We ran r2SCAN+rVV10 on NaBaSr2GaSbAsTe2 (space group P21/c) and found that its magnetic moment is 0.00 μB/atom.
We ran DFT (r2SCAN) on a (110) slab of CaCl2 (space group Pa-3) and found that its surface energy σ is 0.35 J/m².
When RbInAsTe (space group Cmcm) is calculated with r2SCAN+rVV10, with faces that a learned potential relaxed and DFT didn't, the E_f (5 nm NP, from slabs relaxed by MLIP, not DFT) is -0.519 eV/atom.
We ran DFT (r2SCAN) on Ti6C4Sb3 (space group P-6m2) and found that its formation energy per atom is -0.79 eV/atom.
When TaNi5BiSe (space group Cmmm) is calculated with r2SCAN+rVV10, the magnetic moment is 0.00 μB/atom.
We ran hybrid DFT (HSE06) on PbMg3Zn20O24 (space group R3) and found that its calculated E_gap is 2.08 eV.
We ran the study of doping limits (r2SCAN+rVV10, against HSE06's band edges) on Cs4PbSnGe2 (space group I-4) and found that its p-type Fermi level limit above E_v is -0.52 eV and its n-type doping limit below the CBM is -0.46 eV.
We ran GW (G0W0 from r2SCAN) on Na5SiO3N (space group P21/m) and found that its calculated E_gap is 3.98 eV.
We ran r2SCAN+rVV10 on a (021) slab of TlBa2F5 (space group Cm) and found that its surface energy σ is 0.46 J/m².
We ran r2SCAN+rVV10 on SiI2 (space group Pnma) and found that its bulk modulus B_0 is 13 GPa.
When BiAlO3 (space group Pcca) is calculated with hybrid DFT (HSE06), the calculated smallest direct gap is 3.54 eV.
We ran DFT (r2SCAN) on V18Si18As17Te (space group Cmm2) and found that its atomic volume is 14.4 Å³ per atom.
We ran r2SCAN+rVV10 on Nb2Bi2O (space group I4/mmm) and found that its formation energy per atom is -0.75 eV/atom.
We ran DFT (r2SCAN) on ScGa3N4 (space group Pmn21) and found that its calculated density is 5.31 g/cc, its energy relative to competing phases is 111 meV atom⁻¹ and its cohesive energy per atom is 4.86 eV/atom.
We ran HSE06, as a correction to r2SCAN+rVV10 on a (01-12) slab of CsMg2SbTe (space group P-3m1) and found that its HSE06 ionization potential is 3.52 eV and its hybrid-functional (HSE06) electron affinity at the most stable facet is 1.96 eV.
We ran DFT (r2SCAN) on NaCaSbO4 (space group Pbcn) and found that its electronic contribution to the dielectric constant from r2SCAN is 3.15.
When Zn3BeTe4 (space group P-43m) is calculated with r2SCAN+rVV10, the formation energy per atom is -0.50 eV/atom.
We ran r2SCAN+rVV10 on Ca3Cd2As2S2 (space group R-3m) and found that its shear modulus μ is 37 GPa and its Young's modulus (Y) is 92 GPa.
We ran r2SCAN+rVV10 on FeAl6Ge4S12 (space group I-43m) and found that its formation energy per atom is -0.66 eV/atom.
When Al2VO4 (space group Pmma) is calculated with r2SCAN+U, the magnetic moment is 0.00 μB/atom.
When Cu2ZnSiSe4 (space group P-421m) is calculated with DFT (r2SCAN), the atomic volume is 21.2 Å³ per atom.
We ran DFT (r2SCAN) on AgOsO3 (space group F-43m) and found that its atomic volume is 13.2 Å³ per atom.
When BaHgSe2 (space group Pmc21) is calculated with r2SCAN+rVV10, the atomic volume is 31.0 Å³ per atom. Experiment gives BaHgSe2 (Pmc21) a volume of 30.76 Å³/atom (153 K, diffraction).
When PbSnO3 (space group R-3) is calculated with HSE06 with spin-orbit coupling where it matters, at 300 K, the density of states effective mass for electrons m_de with the HSE06 hybrid functional is 6.40 m_e.
We ran r2SCAN+rVV10 on Y16Bi15Te17 (space group P-42m) and found that its atomic volume is 29.5 Å³ per atom.
When Al2SiSe (space group Pna21) is calculated with hybrid DFT (HSE06), the magnetic moment is 0.00 μB/atom.
We ran DFT (r2SCAN) on the (11-23) surface of ScZr3Fe2Al6 (space group R3m) and found that its surface energy σ is 1.91 J/m².
We ran r2SCAN+rVV10 on AcTe3 (space group P21/m) and found that its calculated density is 6.53 g/cc, its energy relative to competing phases is 209 meV atom⁻¹, its cohesive energy per atom is 3.89 eV/atom and its DOS at the Fermi level is 0.27 per eV per atom.
We ran r2SCAN+U on Mn3(AsO4)2 (space group P21/c) and found that its atomic volume is 13.2 Å³ per atom. When it is measured, the volume is 13.01 Å³/atom (293 K, diffraction).
We ran derived from HSE06, and from the study of doping limits (r2SCAN+rVV10, against HSE06's band edges) on LiSiSe2 (space group P2/c) and found that its energy difference between the n-type and p-type doping limits is 0.41 eV.
When Li3VO4 (space group P-43m) is calculated with r2SCAN+U, Reuss's bound at 300 K, the r2SCAN+U Reuss bulk modulus B_R at 300 K is 66.1 GPa.
We ran DFT (r2SCAN) on BaCo2Ge2 (space group I4/mmm) and found that its atomic volume is 20.2 Å³ per atom.